Calculated properties

We ran GLLB-SC on orthorhombic Ge1 Na2 O3 (Cmc2$_1$) (under biaxial strain of -1.5% in the (001) plane) and found that its calculated bandgap is 6.58 eV. We ran GW (G₀W₀@PBEsol) on zinc blende Si$_{0.5}$Ge$_{0.5}$ (under biaxial strain of +3.6% in the (110) plane) and found that its calculated bandgap is 0.68 eV. Experiment gives Si0.5Ge0.5 (alloy, amorphous) an optical gap of 1.45 eV (film, hydrogenated a-Si,Ge:H, about 50 at.% Ge, glow discharge, Tauc plot). We ran HSE06 on PtSe2 (P-3m1) (on the lattice of SnSe2) and found that its calculated bandgap is 0.89 eV. In the lab, PtSe2 (1T, P-3m1) shows a band gap of 0.62 eV (film, bilayer, scanning tunneling spectroscopy). We ran PW91 on tetragonal Ag1 Al4 Cu1 Ni2 (P4/mmm) and found that its calculated bandgap is 0.00 eV. We ran PBE on defect pyrochlore AgTaO$_3$ and found that its calculated bandgap is 0.96 eV. We ran r2SCAN on orthorhombic Ga1 In1 Se1 Te1 (Ima2) (under biaxial strain of +0.75% in the (001) plane) (remark: doubtful: so small a gap may close between the k-points) and found that its calculated bandgap is 0.02 eV. We ran LDA on tetragonal O2 Ti1 (P4$_2$/nmc) (constrained to the HfO$_2$ lattice) and found that its calculated bandgap is 1.70 eV. In experiments on O2 Ti1 (TiO2(B)), the band gap is 3.0 eV (n-type). When orthorhombic Hf1 Li2 Pb1 Se4 (Pmm2) (external pressure of 1 GPa) is calculated with HSE06@PBE, the calculated bandgap is 1.05 eV. When CsCl-type CoGa (under biaxial strain of -3% in the (001) plane) is calculated with r2SCAN, the calculated bandgap is 0.00 eV. We ran optB88-vdW on Pb2HfZrO6 (P4/mmm) and found that its calculated bandgap is 2.45 eV. When hexagonal As2 Ga3 P1 (P6$_3$mc) is calculated with HSE06@PBE, the calculated bandgap is 1.53 eV. When orthorhombic Mn1 O4 V1 (Cmcm) (ε_[100] = +1.5%, uniaxial) is calculated with LDA, the calculated bandgap is 0.00 eV. We ran HSE03 on rhombohedral In1 O3 Sc1 (R3c) (constrained to the ScBiO$_3$ lattice) and found that its calculated bandgap is 3.27 eV. When trigonal Nb1 S4 Sn1 (P3m1) (constrained to the TiSnS$_4$ lattice) is calculated with PBE+D3(BJ), the calculated bandgap is 0.00 eV. We ran PBEsol on cubic ordered AlSb$_{0.25}$As$_{0.75}$ (P-43m) and found that its calculated bandgap is 0.67 eV. We ran PBE on FeNiSi2 (P21) (-1.5% biaxial strain in the (001) plane) and found that its calculated bandgap is 0.00 eV. We ran PBE0@PBE on monoclinic ordered Hf$_{0.5}$Zr$_{0.5}$O$_2$ (Pc) and found that its calculated bandgap is 6.61 eV. When tetragonal B1 Ga1 P2 (P-4m2) is calculated with HSE06@PBE, the calculated bandgap is 1.05 eV. We ran PBE0@PBE on ε-MoO$_3$ and found that its calculated bandgap is 4.04 eV. Experiment gives MoO3 (orthorhombic alpha-MoO3, Pnma) a band gap of 3.2 eV. When rhombohedral Bi1 Sb1 Se3 (R3m) is calculated with PBEsol (remark: doubtful: the gap is so narrow that the bands may be crossed or inverted), the calculated bandgap is 0.08 eV. We ran PBE0 on half-Heusler GdPtSb and found that its calculated bandgap is 1.41 eV. We ran HSE06@PBE on trigonal Al5 B1 In2 N8 (P3m1) and found that its calculated bandgap is 2.06 eV. When monoclinic ordered WS$_{1.25}$Se$_{0.75}$ (Pm) (ordering with Pm symmetry, 45% of pairs unlike) is calculated with GFN1-xTB (tight binding), the calculated bandgap is 1.57 eV. We ran rev-vdW-DF2 on orthorhombic N2 V1 W1 (Imm2) (under biaxial strain of -2% in the (010) plane) and found that its calculated bandgap is 0.00 eV.